| Crystal | Symmetry | System | Theory | Remark | Result | expt. |
|---|---|---|---|---|---|---|
| Hg₄Mg₃Se₇ | #160 | ordered, space group R3m, 43% unlike pairs | r²SCAN | - | total energy with respect to the R3m configuration with 14% unlike-atom pairs 2.591 meV/atom | - |
| TiZr₃Ca₄O₁₂ | #123 | 2 GPa | AM05 | - | theoretical lowest direct bandgap 1.963 eV | - |
| LaCoO₃ (lanthanum cobaltate) | #167 | (0001) in-plane biaxial strain of -0.5% | PET-OMat-S (machine-learned potential) | - | strain energy 0.385 meV/atom; direction-averaged in-plane stress σip (positive for tension) -1.092 GPa | - |
| Bi₂FeZr₆ | #189 | - | r²SCAN | - | density ρ 8.533 g cm⁻³; mean nearest-neighbour (NN) spacing 2.853 Å; unit-cell parameter a 7.923 Å; unit-cell parameter c 3.655 Å; average distance from the Fe site to its 6 nearest neighbors 2.606 Å | a = 7.863, c = 3.717 Å (hexagonal Zr6CoAl2-type, 300 K, powder XRD) |
| Hf₂Al₂O₇ | #12 | - | DD-RSH-CAM | - | theoretical band gap Eg 7.04 eV | - |
| Hg₂Cd₂Te₃S | #1 | uniaxial [001] strain of -1% | PET-OMAD-S (machine-learned potential) | - | average volume per atom 31.8 A^3/atom | - |
| MnSrSi | #129 | - | HSE06 | - | theoretical band gap Eg 0.00 eV | - |
| Ti₂ZrAl₄O₁₂ | #148 | - | LDA | - | theoretical lowest direct bandgap 3.209 eV | - |
| NiRuSi | #129 | - | PET-OMat-S (machine-learned potential) | without LO-TO splitting | maximum zone-center phonon frequency (no LO-TO splitting) 421 1/cm | - |
| BaCsAs | #189 | - | PBEsol | doubtful: the cell is unstable against strain in DFT | elastic constant C11 28.05 GPa; elastic constant C12 30.41 GPa; elastic constant C13 12.69 GPa; elastic constant C33 37.16 GPa; elastic constant C44 5.33 GPa | - |
| Sb₅Ga₃As₈ | #25 | - | r²SCAN+D3(BJ) | - | density of states within about 0.4 eV of the Fermi energy 0.367 states/eV per atom | - |
| TiPd2Al | P63/mmc | - | PET-OMAD-S (machine-learned potential) | - | average volume per atom 15.6 A^3/atom | - |